Simulation summary

We ran r2SCAN meta-GGA on B₅P₂AsBi₂ (space group No. 5) (at a pressure of 10 GPa) (remark: without LO-TO splitting) and found that its highest zone-center phonon frequency is 803 cm⁻¹. When InAlSb2 (space group R3m) (+1.6% uniaxial strain along [11-20]) is calculated with HSE06 hybrid DFT (remark: without LO-TO splitting), the highest zone-center phonon frequency is 321 cm⁻¹. When Cd₅S₃Se₂ (space group No. 119) (uniaxial strain ε = +2% along [001]) is calculated with DFT (PBEsol) (remark: without LO-TO splitting), the highest zone-center phonon frequency is 281 cm⁻¹. We ran DFT (PBEsol) on Ti3Fe2Ga3 (space group P-62m) (remark: without LO-TO splitting) and found that its highest zone-center phonon frequency is 282 cm⁻¹. We ran PET-OMAD-S+D3(BJ) (machine-learned potential) on AlS (space group P63/mmc) (at 1.5 GPa) (remark: without LO-TO splitting) and found that its highest zone-center phonon frequency is 518 cm⁻¹. When TiWP₂ (space group No. 164) is calculated with SOGGA (remark: without LO-TO splitting), the highest zone-center phonon frequency is 433 cm⁻¹. When Ta3TiRh4 (space group I4/mmm) is calculated with HSE06 hybrid DFT (remark: without LO-TO splitting), the highest zone-center phonon frequency is 256 cm⁻¹. When InB₃N₄ (space group No. 215) is calculated with GFN1-xTB (tight binding) (remark: without LO-TO splitting), the highest zone-center phonon frequency is 892 cm⁻¹. When LiHgBr3 (space group C2/m) is calculated with HSE06+D3(BJ) (remark: without LO-TO splitting), the highest zone-center phonon frequency is 293 cm⁻¹. We ran DFT (PBEsol) on LiYAuGa (space group No. 216) (remark: without LO-TO splitting) and found that its highest zone-center phonon frequency is 326 cm⁻¹. We ran rVV10 on HfZrS3Te (space group P3m1) (remark: without LO-TO splitting) and found that its highest zone-center phonon frequency is 315 cm⁻¹. When CeTeH (space group P63/mmc) is calculated with MACE-MPA-0 (machine-learned potential) (remark: without LO-TO splitting), the highest zone-center phonon frequency is 879 cm⁻¹. When SiO2 (space group C2) (+1.5% uniaxial strain along [100]) is calculated with DFT (PBEsol) (remark: without LO-TO splitting), the highest zone-center phonon frequency is 1168 cm⁻¹. In experiments on unstrained SiO2 (P42/mnm), the highest zone-centre phonon is 966.2 cm⁻¹ (Raman). We ran DFT (PBEsol) on LaMo₂Si₂C (space group No. 123) (uniaxial strain ε = +2.4% along [110]) (remark: without LO-TO splitting) and found that its highest zone-center phonon frequency is 530 cm⁻¹. We ran r2SCAN meta-GGA on In₄As₃Sb (space group No. 160) (remark: without LO-TO splitting) and found that its highest zone-center phonon frequency is 219 cm⁻¹. We ran DFT (PBEsol) on chalcopyrite AgInTe₂ (-1.6% biaxial strain parallel to (100)) (remark: without LO-TO splitting) and found that its highest zone-center phonon frequency is 167 cm⁻¹. Experiment gives unstrained AgInTe2 (I-42d) a highest zone-centre phonon of 168 cm⁻¹ (far-infrared reflectivity). When InTaO₄ (space group No. 65) (+4.5% [010]/[100] shear strain) is calculated with r2SCAN+D3(BJ)-ATM (remark: without LO-TO splitting), the highest zone-center phonon frequency is 815 cm⁻¹. Measurements on unstrained InTaO4 (P2/c) find a highest zone-centre phonon of 829 cm⁻¹ (powder, Raman scattering). When Hg₂Mg₄SeTe₅ (space group No. 156) (uniaxial strain ε = -0.8% along [11-20]) is calculated with DFT (PBEsol) (remark: without LO-TO splitting), the highest zone-center phonon frequency is 294 cm⁻¹. We ran r2SCAN meta-GGA on beta-cristobalite-type GeO₂ (space group No. 122) (+3% biaxial strain parallel to (001)) (remark: without LO-TO splitting) and found that its highest zone-center phonon frequency is 936 cm⁻¹. In experiments on unstrained GeO2 (rutile, P42/mnm), the highest zone-centre phonon is 870 cm⁻¹ (single crystal, B2g, Raman). We ran DFT (PBEsol) on Ta₂NiIrPt₂Zn₂ (space group No. 21) (-1.6% biaxial strain parallel to (001)) (remark: without LO-TO splitting) and found that its highest zone-center phonon frequency is 241 cm⁻¹. When Zn₂SnGeP₄ (space group No. 82) is calculated with r2SCAN+D3(BJ) (remark: without LO-TO splitting), the highest zone-center phonon frequency is 382 cm⁻¹. We ran r2SCAN meta-GGA on RhNi₂Mg₃ (space group No. 123) (remark: without LO-TO splitting) and found that its highest zone-center phonon frequency is 332 cm⁻¹. We ran r2SCAN meta-GGA on PbCO₂Cl (space group No. 12) (+1% biaxial strain parallel to (010)) (remark: without LO-TO splitting) and found that its highest zone-center phonon frequency is 1651 cm⁻¹. We ran MACE-MPA-0 (machine-learned potential) on Ba₂PdO₄ (space group No. 65) (remark: without LO-TO splitting) and found that its highest zone-center phonon frequency is 442 cm⁻¹.